First-principles data

B2 nickel monoaluminide; GGA-PBEsol; volume 11.7 Å³/atom; vs experiment: volume = 11.96 Å³/atom (diffraction)